Simulation summary

PBEsol0 run on Ga5ScN6 (space group R3, No. 146), on the lattice of Ga5AlN6 finished: calculated bandgap = 4.59 eV
MACE-MPA-0 (machine-learned potential) run on zinc blende Si0.5Ge0.5, +0.5% biaxial strain in the (001) plane finished: atomic volume = 21.8 Å³/atom
PBEsol run on YSc2AlN4 (space group I4/mmm, No. 139) (remark: doubtful: the gap is so narrow that the bands may be inverted) finished: electron effective mass m* = 0.22 m0
LAK run on Pb2ZrNbO6 (space group P4/mmm, No. 123), at 4 GPa finished: electronic DOS in a window of about ±0.2 eV centered on the Fermi energy = 0.444 states/eV per atom
rSCAN run on Au2PdSn (space group Fm-3m) finished: electronic DOS in a window of about ±0.2 eV centered on the Fermi energy = 0.427 states/eV per atom, ⟨v_F⟩ = 8.094 10⁵ m/s
PBE run on Pt3Ga2Sn2 (space group Cm) finished: theoretical density = 11.63 g/cm3, average nearest-neighbor distance = 2.632 Å, cell length a = 12.44 Å, cell length b = 4.070 Å, c-axis length = 5.504 Å, lattice parameter β (conventional cell) = 99.71 deg
PBE+D3 run on LiBaCl3 (space group Pm-3m, No. 221) finished: Hill-averaged Poisson ratio = 0.252, polycrystalline longitudinal sound velocity = 4.139 km/s, v_t (polycrystal) = 2.383 km/s, θ_D^el = 276.4 K
PBEsol run on tin(IV) oxide (space group P42/nmc, No. 137) finished: ΔE_f = -1.63 eV/atom; vs experiment: SnO2 (tetragonal, P42/mnm): formation enthalpy = -580.7 kJ/mol, or -2.006 eV/atom (298 K)
PBEsol run on MnFeCo2Ni4 (space group Pmm2, No. 25) finished: electronic DOS in a window of about ±0.2 eV centered on the Fermi energy = 0.991 states/eV per atom, spin polarisation of the electronic states near the Fermi level = -30.12 %, largest local spin magnetic moment μ_spin = 3.100 μ_B
vdW-DF-C09 run on tetragonal perovskite strontium hafnium oxide finished: atomic volume = 13.5 Å³/atom
PBE run on Pd2GeBi (space group Cm, No. 8), +1% uniaxial strain along [100] finished: atomic volume = 19.5 Å³/atom
PBE+D3(BJ) run on ordered Hg0.25Cd0.75S (space group P3m1, No. 156) finished: orientationally averaged effective hole mass (harmonic average) = 0.230 m0
rev-vdW-DF2 run on CuSn3O4 (space group P4mm, No. 99), at 1.5 GPa finished: electronic DOS in a window of about ±0.2 eV centered on the Fermi energy = 0.216 states/eV per atom
Tersoff (force field) run on ordered Ge0.125Si0.875 (space group Pm, No. 6), +1.5% shear strain between [010] and [100] (remark: without LO-TO splitting) finished: top zone-centre optical mode = 531 1/cm
PET-OMat-S (machine-learned potential) run on La2NiO4 (space group I4/mmm, No. 139) finished: atomic volume = 14.7 Å³/atom; vs experiment: volume = 13.52 Å³/atom (diffraction)
PBEsol run on ordered Ga0.5Al0.5As (space group P3m1, No. 156) finished: atomic volume = 22.8 Å³/atom